DFT results

KNbNCl (P$\bar{6}$m2, No. 187); MACE-MPA-0 (machine-learned potential); ΔH$_f$ -0.53 eV/atom
Ba$_3$Al$_2$Pb$_2$ (Immm, No. 71); vdW-DF-C09; ΔH$_f$ -0.54 eV/atom
Zr$_2$TaCo$_2$Si$_3$ (Cmc2$_1$, No. 36), (001) biaxial strain, ε$_∥$ = +1.6%, ε$_⊥$ = 0; PW91; density of states within about 0.4 eV of the Fermi energy 0.663 states/eV per atom
HfCo$_6$Ge$_3$Si$_3$ (P$\bar{6}$m2, No. 187); MS2 (remark: doubtful: it includes the strain energy of another functional's geometry); ΔH$_f$ -0.45 eV/atom
In$_2$GaSb$_3$N$_6$ (Cm, No. 8); DFT (PBEsol) (remark: doubtful); hole conductivity effective mass (directional harmonic mean) 0.883 m₀
Zr$_3$Mn$_8$Si (P3m1, No. 156); DFT (PBEsol); a-axis lattice constant 4.777 Å; cell length c 7.930 Å; crystallographic density D$_x$ 7.855 g/cm3; nearest-neighbor distance averaged over all atoms 2.474 Å; shortest center-to-vertex distance in the Zr coordination polyhedron 2.731 Å; maximum distance from Zr to its first-shell neighbors 3.009 Å
GeF$_2$ (Pnma, No. 62), uniaxially strained by +3% along [010]; rev-vdW-DF2; maximum distance from F to its first-shell neighbors 2.002 Å; average transverse strain -0.774 %
CaCdO$_2$ (P4/mmm, No. 123), biaxial ε$_∥$ = +3.6%, (001) plane; DFT (PBE); V/N 14.5 Å³/atom
Mo2Fe (Fmmm), +1% uniaxial strain along [001]; DFT (PBE); density of states within about 0.2 eV of the Fermi energy 0.697 states/eV per atom; mean Fermi speed 5.232 10⁵ m/s; degree of spin polarisation around E$_F$ 6.54 %; max. atomic spin moment m$_s$ 2.238 Bohr magnetons; strain energy E$_s$ 0.932 meV/atom; uniaxial stress (tension positive) 2.364 GPa
KPS$_3$ (C2/m, No. 12); DFT (PBE); mean K-site bond distance (CN = 4) 3.374 Å
Si4GeSn3 (P2); PET-MAD-S 1.6 (machine-learned potential); V/N 25.6 Å³/atom
Sr2HfTiO6 (Amm2), +3% shear strain between [001] and [100]; r2SCAN meta-GGA; strain energy E$_s$ 3.440 meV/atom; σ$_{shear}$ 2.807 GPa
Mn3ZnN (Pm-3m), on the lattice of Ni3ZnN; DFT (PBEsol); net spin moment 0.78 μB per atom
Ca$_2$ScNbO$_6$ (Pmm2, No. 25); DFT (PBEsol); computed bandgap energy 2.44 eV
ordered Si$_{0.5}$Ge$_{2.5}$N$_4$ (Pm, No. 6), uniaxially strained by -0.5% along [010]; DFT (PBEsol); maximum distance from Ge to its first-shell neighbors 1.872 Å; average transverse strain 0.102 %
ordered W$_{0.75}$Mo$_{0.25}$S$_{1.5}$Te$_{0.5}$ (Pm, No. 6), biaxial ε$_∥$ = +1.5%, (001) plane; r²SCAN+D3(BJ); hole conductivity effective mass (directional harmonic mean) 0.765 m₀; strain energy E$_s$ 6.533 meV/atom; mean in-plane stress σ$_∥$ (positive = tensile) 3.518 GPa
ordered SnS$_{1.5}$Se$_{0.5}$ (P3m1, No. 156); MACE-MPA-0+D3(BJ) (machine-learned potential); V/N 23.1 Å³/atom
RuIrNi (I4mm, No. 107); PET-OMat-S (machine-learned potential); ΔH$_f$ 0.05 eV/atom
CaAu2ZrSe4 (Imm2), on the lattice of SrAu2ZrSe4; DFT (PBE); nearest-neighbor distance averaged over all atoms 2.654 Å; mean Ca-site bond distance (CN = 5) 2.970 Å
HgZn2SeTe2 (Imm2); DFT (PBEsol); V/N 28.2 Å³/atom
RbW$_2$O$_6$ (Fm$\bar{3}$m, No. 225), (001) biaxial strain, ε$_∥$ = +3%, ε$_⊥$ = 0; DFT (PBEsol); density of states within about 0.2 eV of the Fermi energy 0.158 states/eV per atom; strain energy E$_s$ 39.64 meV/atom; mean in-plane stress σ$_∥$ (positive = tensile) 15.32 GPa
ordered Mg$_{0.75}$Zn$_{0.25}$S$_{0.5}$Se$_{0.5}$ (I4/mmm, No. 139); PET-MAD-S 1.6 (machine-learned potential); ΔH$_f$ -1.32 eV/atom
ordered GeZr$_{0.5}$Hf$_{0.5}$O$_3$ (Amm2, No. 38); r2SCAN meta-GGA; V/N 14.0 Å³/atom
Bi$_2$SeTe$_2$ (Cm, No. 8); SevenNet-0 (machine-learned potential) (remark: doubtful: it includes the strain energy of another functional's geometry); ΔH$_f$ -0.21 eV/atom [measured: Bi2SeTe2 (R-3m): formation enthalpy -102 kJ/mol (at 298 K, by electromotive force measurements)]
MnNi2Si (Fm-3m); DFT (PBEsol); lowest q = 0 optical phonon frequency ν$_{opt}$ (minus sign if imaginary) 146.0 cm⁻¹
K2TaCl6 (Fm-3m), +1% uniaxial strain along [110]; DFT (PBEsol); density of states within about 0.2 eV of the Fermi energy 0.781 states/eV per atom; strain energy E$_s$ 0.001 meV/atom; uniaxial stress (tension positive) 0.217 GPa
HgTe (P3221), +2% biaxial strain in the (0001) plane, other dimensions held; PET-OMat-S+D3(BJ) (machine-learned potential); strain energy E$_s$ 4.109 meV/atom; mean in-plane stress σ$_∥$ (positive = tensile) 0.967 GPa
Hf2Ge2TeO (P4mm); MACE-MPA-0 (machine-learned potential); ΔH$_f$ -0.92 eV/atom
WMoO6 (P4mm), +1% biaxial strain in the (001) plane; DFT (PBEsol); (001) out-of-plane strain -0.845 %
Nb$_2$CSi (Pmmn, No. 59), external pressure of 12 GPa; DFT-LDA; density of states within about 0.2 eV of the Fermi energy 0.577 states/eV per atom
NiAs-type RhBi (P6$_3$/mmc, No. 194); DFT (PBEsol); lowest q = 0 optical phonon frequency ν$_{opt}$ (minus sign if imaginary) 91.29 cm⁻¹
PbGe5 (C2/m), -1.5% uniaxial strain along [100]; DFT (PBE); V/N 26.5 Å³/atom